Calculations on Rb2WClI2Br3 (Fmm2) (+1% uniaxial strain along [100]) with r²SCAN+SOC yield an average DOS within approximately ±0.2 eV of the Fermi level of 0.946 states/eV per atom.

Calculations on LiZn₂GaS₄ (I4̄2m) with MACE-MPA-0+D3(BJ) (machine-learned potential) yield an arithmetic mean of the Voigt and Reuss shear moduli of 27.35 GPa, an isotropic Young's modulus in the Voigt–Reuss–Hill (VRH) scheme of 72.15 GPa, an elastic stiffness constant C11 of 86.24 GPa, an elastic stiffness constant C12 of 53.84 GPa, an elastic stiffness constant C13 of 58.04 GPa and an elastic stiffness constant C33 of 85.74 GPa.

Calculations on ordered PbS₀.₅Te₀.₅ (C2/m) with r²SCAN yield an energy relative to the ordered C2/m structure of -15.59 meV/atom.

Calculations on ScF3 (P63/mmc) with LC-ωPBE yield a calculated E_g^dir of 13.43 eV.

With HSE06, we obtain for CdBi₂O₆ (P3̄1m) a calculated bandgap of 1.29 eV.

With MACE-MPA-0 (machine-learned potential), we obtain for LaBiO₄ (C2/c) a lowest optical phonon frequency at Γ (imaginary shown as negative) of 88.05 cm-1.

Calculations on C₇H₆N₄Te (P1̄) with r²SCAN+D3(BJ) (remark: doubtful: the cell isn't fully relaxed) yield an atomic volume of 11.3 Å³/atom.

With optB88-vdW, we obtain for W2Ti2Se3Te5 (P3m1) (remark: doubtful: it includes the strain energy of another functional's geometry) an enthalpy of formation of -0.46 eV atom⁻¹.

With PET-OMAD-S (machine-learned potential), we obtain for In2AlP3 (C2/m) (+0.75% biaxial strain in the (001) plane) a total energy per atom referenced to zero strain of 1.036 meV/atom and an average in-plane stress (tensile positive) of 1.090 GPa.

Calculations on ordered YAs₀.₅Sb₀.₅ (P3m1) with HSE06 (remark: doubtful: it includes the strain energy of another functional's geometry) yield an enthalpy of formation of -1.53 eV atom⁻¹.

Calculations on β-ZrSi (Cmcm) (+2.25% [100] uniaxial strain) with r²SCAN yield an average DOS within approximately ±0.2 eV of the Fermi level of 0.256 states/eV per atom, an average band velocity magnitude at E_F of 4.886 10⁵ m/s, a total energy per atom referenced to zero strain of 4.789 meV/atom and a stress along the uniaxial loading direction (positive for tension) of 3.887 GPa.

With PBEsol+DMFT, we obtain for RbMgCrF₆ (P312) a largest paramagnetic-state d-shell local moment at long times of 2.931 Bohr magnetons and a largest instantaneous d-shell moment m_inst of 3.013 Bohr magnetons.

With r²SCAN, we obtain for ReFe₆Ge₆ (P6/mmm) a volumetric mass density of 9.027 g/cm3, a mean distance to the closest neighbouring atom of 2.513 Å, an a-axis lattice constant of 4.982 Å, a lattice parameter c of 8.191 Å and a ⟨d_NN⟩ (Re site, 20-fold coordination) of 3.055 Å.

With HSE06, we obtain for CoAg₂Cu₂ (I4/mmm) (biaxially strained by +2% in the (001) plane) a magnetic moment of 0.36 μB/atom.

Calculations on RuFeCoGa (F4̄3m) with HSE06 yield a magnetic moment of 1.19 μB/atom.

With PET-OMAD-S (machine-learned potential), we obtain for PbSi₆CGe₆ (Cm) (biaxially strained by +1% in the (001) plane) an atomic volume of 20.5 Å³/atom.

With GGA-PBEsol, we obtain for Ti₂Cu₂Co₂ZnAl (P4̄m2) (in the Ti₂Ir₂Co₂ZnAl lattice) an average DOS within approximately ±0.2 eV of the Fermi level of 0.943 states/eV per atom, an arithmetic mean of the Voigt and Reuss shear moduli of 53.31 GPa, an isotropic Young's modulus in the Voigt–Reuss–Hill (VRH) scheme of 141.9 GPa, an elastic stiffness constant C11 of 232.8 GPa, an elastic stiffness constant C12 of 64.45 GPa and an elastic stiffness constant C13 of 122.0 GPa.

With r²SCAN+SOC, we obtain for W3BC3 (Imm2) (on the lattice of V3BC3) an average DOS within approximately ±0.2 eV of the Fermi level of 0.409 states/eV per atom.

With GAM, we obtain for NaMnO₂ (P2/c) a magnetic moment of 0.00 μB/atom.

Calculations on Pb2MnMoO6 (I4/m) with vdW-DF-cx yield a magnetic moment of 0.34 μB/atom.

Calculations on Sn₃Sb₂Se₆ (P3̄1m) ([112̄0]–[0001] shear strain: +2.25%) with rev-vdW-DF2 yield an average DOS within approximately ±0.4 eV of the Fermi level of 0.161 states/eV per atom.

With GGA-PBEsol, we obtain for Zr₅Cu₃ (P4/mmm) (+1.5% (001) biaxial strain, out-of-plane dimension fixed) a calculated bandgap of 0.00 eV.

With r²SCAN, we obtain for Fe₃Co₄Si (I4₁/amd) a volumetric mass density of 7.990 g/cm3, a mean distance to the closest neighbouring atom of 2.439 Å, an a-axis lattice constant of 5.627 Å and a lattice parameter c of 11.32 Å.

With HSE06, we obtain for FeBi2F8 (C2/m) (+1.5% biaxial strain in the (001) plane) an atomic volume of 15.2 Å³/atom.

Calculations on 21R-SiC with GFN1-xTB (tight binding) (remark: doubtful: the result may have an error that comes from the set-up or the analysis) yield a hole effective mass m_h* harmonically averaged over directions of 0.921 m_e. As measured, SiC (4H, P63mc) has a hole mass of 1 m_e (300 K).

With MACE-MPA-0 (machine-learned potential), we obtain for Sr₂RhMnN (P4/mmm) a bulk modulus K of 50 GPa.

Calculations on Cr₈Co (I4/mmm) with GGA-PBEsol yield an atomic volume of 11.1 Å³/atom.

With r²SCAN, we obtain for Li₂GeF₆ (R3) an enthalpy of formation of -2.96 eV atom⁻¹.

With r²SCAN+D3(BJ), we obtain for W₂Mo₂S₅Te₃ (P3m1) (-1.6% [112̄0] uniaxial strain) an a-axis lattice constant of 3.291 Å, a lattice parameter c of 26.03 Å, a volumetric mass density of 7.574 g/cm3, a mean distance to the closest neighbouring atom of 2.482 Å, a shortest W nearest-neighbour distance of 2.408 Å and a largest W–ligand distance in the first coordination shell of 2.710 Å.

Calculations on ErSeBr (Pmmn) with PET-OMat-S+D3(BJ) (machine-learned potential) (remark: not the ground state) yield an enthalpy of formation of -2.02 eV atom⁻¹.

With GGA-PBEsol, we obtain for PbZn₃SeTe₃ (Amm2) a calculated E_g^dir of 0.914 eV.

Calculations on open-framework Si (Si24) (uniaxial strain ∥ [001]: +1.6%, transverse dimensions constant) with HSE06 yield a calculated E_g^dir of 1.161 eV, a hole effective mass m_h* harmonically averaged over directions of 0.291 m_e, a total energy per atom referenced to zero strain of 2.571 meV/atom and a stress along the uniaxial loading direction (positive for tension) of 2.408 GPa. Experimentally, unstrained Si (Cmcm) has a smallest direct gap of 1.51 eV (single crystal, optical absorption). Experimentally, unstrained Si (phase not stated) has a hole mass of 0.16 m_e (smallest effective mass).